mercurous oxide in No. 224, at 1.5 gigapascals
functional: r²SCAN
remark: doubtful
density of electronic states g(E) within roughly 0.2 eV on either side of the Fermi level: 0.233 states/eV per atom

CrFePd6 in No. 107, uniaxial [110] strain of +0.75%
functional: LDA
remark: doubtful: the cells may be in different spin or electronic states, so their differences needn't come from the stated change
net spin moment: 0.33 μB per atom

alpha-silicon nitride, under biaxial strain of -1% in the (0001) plane
functional: HSE06@PBE
calculated Eg: 6.29 eV
lab value: unstrained Si3N4 (P31c): optical gap = 5.6 eV (powder, diffuse reflectance edge)

titanium(IV) sulfide in No. 137, at 8 gigapascals
functional: LDA
remark: doubtful
density of electronic states g(E) within roughly 0.2 eV on either side of the Fermi level: 0.132 states/eV per atom

1T-vanadium disulfide, lattice fixed to that of CrS2
functional: rVV10
mean Fermi velocity ⟨vF⟩: 1.573 10⁵ m/s
max. atomic spin moment ms: 0.946 μB

BeZnO2 in No. 31, under biaxial strain of -1% in the (001) plane
functional: optB88-vdW
volume per atom: 9.3 Å³ per atom

Ho8Nd4Co5Bi in No. 71
functional: GGA-PBE
E_f: -0.24 eV per atom

beta-bismuth monoiodide in No. 12, under biaxial strain of +0.5% in the (100) plane
functional: rev-vdW-DF2
elastic strain energy: 0.182 meV/atom
average in-plane normal stress (+ tensile, − compressive): 0.155 GPa

In3GaSe3S in No. 156
functional: PBE+D3(BJ)
calculated Eg: 0.44 eV

α-tungsten disilicide, uniaxial [001] strain of +2%
functional: GGA-PBEsol
volume per atom: 13.6 Å³ per atom
lab value: unstrained WSi2 (I4/mmm): volume = 13.48 Å³/atom (diffraction)

KLaCrO4 in Cmme
functional: PBE+U
net spin moment: 0.00 μB per atom

tetragonal magnesium fluoride, uniaxial [100] strain of -4.5%
functional: SevenNet-0 (machine-learned potential)
lowest zone-center optical phonon frequency (negative if imaginary): 95.23 1/cm

YBiIn2O6 in No. 164, under biaxial strain of +4.5% in the (0001) plane
functional: GGA-PBE
average electron effective mass: 0.62 mₑ

ReSTe in P3m1
functional: GGA-PBE
remark: doubtful: it includes the strain energy of another functional's geometry
E_f: 0.05 eV per atom

Lu2Se3 in R-3c, on the lattice of Lu2S3
functional: TPSS
remark: doubtful: the result may have an error that comes from the set-up or the analysis
average electron effective mass: 0.51 mₑ

Sn2TiNbO6 in P4/mmm
functional: revTPSS
remark: doubtful
max. atomic spin moment ms: 0.255 μB

Mg3S2Te in No. 156
functional: GGA-PBE
remark: without LO-TO splitting
highest Γ-point phonon frequency: 362 1/cm

delta′-niobium mononitride in No. 194, +2% [0001] uniaxial strain, lateral dimensions fixed
functional: PET-OMAD-S (machine-learned potential)
remark: without LO-TO splitting
highest Γ-point phonon frequency: 631 1/cm

TiSiC2 in P3m1, -2.4% biaxial strain in the (0001) plane
functional: RPBE
volume per atom: 11.7 Å³ per atom

In3Ga5N8 in No. 6, under biaxial strain of +1.5% in the (001) plane
functional: PW91
elastic strain energy: 5.078 meV/atom
average in-plane normal stress (+ tensile, − compressive): 3.955 GPa

ZrTa3Nb4N8 in No. 156
functional: PET-OMAD-S (machine-learned potential)
E_f: -1.39 eV per atom

LuScSi2O7 in No. 5, +3.6% equibiaxial strain in (100), other strain components zero
functional: MACE-MPA-0 (machine-learned potential)
elastic strain energy: 31.30 meV/atom
average in-plane normal stress (+ tensile, − compressive): 10.71 GPa

LiFePO4 in R-3, +4.5% biaxial strain in the (0001) plane
functional: LDA+U
remark: not the ground state
max. atomic spin moment ms: 3.729 μB
lab value: unstrained LiFePO4 (olivine, orthorhombic, Pnma): ordered moment = 4.09 μB (for Fe, quoted from earlier work)

CdZn3S4 in P3m1
functional: GGA-PBE
calculated Eg: 1.66 eV
lab value: Cd0.25Zn0.75S (alloy, P63mc): band gap = 3.2 eV (film, optical absorption)